First-principles data

SrPdCl4 (I4/mcm) | GGA-PBEsol | bulk modulus B0: 40 GPa
BaRa3F8 (Pm-3m) | GGA-PBEsol | volume per atom: 20.7 Å³ per atom
Ti6LiAs2 (P-62m) | mBEEF | volume per atom: 15.6 Å³ per atom
VMnSe2 (P-4m2) | vdW-DF-C09 (remark: doubtful: it includes the strain energy of another functional's geometry) | formation energy from the elements: -0.44 eV atom⁻¹
WMoNiAl (F-43m), on the lattice of TaMoNiAl | DFT-LDA | DOS near EF (about ±0.2 eV): 0.844 states/eV per atom | Fermi-surface average of vF: 3.081 10⁵ m/s | maximum atom-resolved spin moment: 0.000 μB
Mg4Nb2Pd3Au3 (I4/mmm) | PET-OMat-S (machine-learned potential) (remark: doubtful: the cell and its end members may not have kept one structure) | enthalpy of mixing ΔH_mix from the P4/mmm end members Mg2NbPd3 and Mg2NbAu3: -7.353 meV atom⁻¹
AgCuHgSiS4 (I-4) | PET-MAD-S 1.6 (machine-learned potential) | formation energy from the elements: -0.47 eV atom⁻¹
Nb3MoS8 (R3m), -3% biaxial strain in the (0001) plane | rVV10 | volume per atom: 18.6 Å³ per atom
arsenic trisulfide (Pnma) | vdW-DF-cx (remark: doubtful: it includes the strain energy of another functional's geometry) | formation energy from the elements: -0.22 eV atom⁻¹ [experimental value: As2S3 (amorphous): formation enthalpy = -0.139 eV/atom (298.15 K)]
ordered Mg0.25Zn0.75O (Pm) | MACE-MPA-0 (machine-learned potential) | volume per atom: 12.3 Å³ per atom
lead dioxide (C2/m), at 3 GPa | r²SCAN | relative volume change: -6.306 %
Cu2NiSiO4 (P2/m), +1.6% uniaxial strain along [001] | HSE | d_max from Cu to its first coordination shell: 1.881 Å | mean transverse normal strain: -0.554 %
Y3AlN (Pm-3m) | GGA-PBEsol | volume per atom: 21.1 Å³ per atom
In2SeCl4 (I4/mmm) | rev-vdW-DF2 | reciprocal of the direction-averaged inverse hole effective mass: 0.505 m0
B4P2AsSb (Pmm2) | GGA-PBEsol | reciprocal of the direction-averaged inverse hole effective mass: 0.264 m0 | Voigt–Reuss–Hill shear modulus: 126.2 GPa | Hill-averaged Young's modulus: 292.4 GPa | ν (Hill average): 0.158 | Vickers hardness (empirical model): 19.06 GPa
Bi4Sb2S3 (P-3m1) | sX-LDA | electron band mass: 0.10 m0
BaTiNb2O8 (C2/m) | HSE | formation energy from the elements: -2.94 eV atom⁻¹
zirconium diselenide (R-3m), -0.75% biaxial strain in the (0001) plane | rev-vdW-DF2 | volume per atom: 25.8 Å³ per atom
RbKCl2F2 (Cmcm) | r²SCAN | electron band mass: 1.72 m0
Mg2CoAg (P4/mmm), on the lattice of Mg2PtAg | PBEsol+SOC | net magnetic moment μ: 0.18 Bohr magnetons per atom
SbRuO3 (R3c) | HSE (remark: doubtful: it relaxed to a cell whose proportions differ from the given one's by over 8%) | formation energy from the elements: -0.83 eV atom⁻¹
ZnScSe2 (R-3m) | HSE | theoretical Eg: 0.00 eV
KNi2Se2 (I4/mmm), at 4 GPa | HISS (remark: doubtful: it relaxed to a cell whose proportions differ from the given one's by over 8%) | theoretical Eg: 0.00 eV [experimental value: KNi2Se2 (I4/mmm) at ambient pressure: band gap = 0 eV (metallic, no gap)]
RbAu3Te2 (P-3m1) | GGA-PBEsol | volume per atom: 31.9 Å³ per atom
germanium diselenide (R-3m), on the lattice of HfSe2 | r²SCAN+D3(BJ) | DOS near EF (about ±0.2 eV): 0.244 states/eV per atom | Fermi-surface average of vF: 2.355 10⁵ m/s
Cd3HgZn2Te3Se3 (Cm) | GGA-PBEsol | volume per atom: 29.0 Å³ per atom
Pd4CuIn (P3m1) | HSE (remark: doubtful) | maximum atom-resolved spin moment: 0.448 μB
Ba6AlGaO10 (I-42m) | HSE | formation energy from the elements: -2.40 eV atom⁻¹
Mg2Pd (I4/mcm) | SevenNet-l3i5 (machine-learned potential) | Voigt–Reuss–Hill shear modulus: 13.41 GPa | Hill-averaged Young's modulus: 37.43 GPa | C11: 83.87 GPa | C12: 65.64 GPa | C13: 42.40 GPa | C33: 74.67 GPa
chalcopyrite ZnGeAs2 (I-42d), +1.2% biaxial strain in the (001) plane | Hartree-Fock | volume per atom: 24.4 Å³ per atom [experimental value: unstrained ZnGeAs2 (I-42d): volume = 22.40 Å³/atom (diffraction)]
Ag2InAlO2Se2 (P1) | r²SCAN | volume per atom: 19.5 Å³ per atom
D022 NbPd3, -1.5% biaxial strain in the (110) plane | WC | DOS near EF (about ±0.2 eV): 0.474 states/eV per atom | Fermi-surface average of vF: 4.520 10⁵ m/s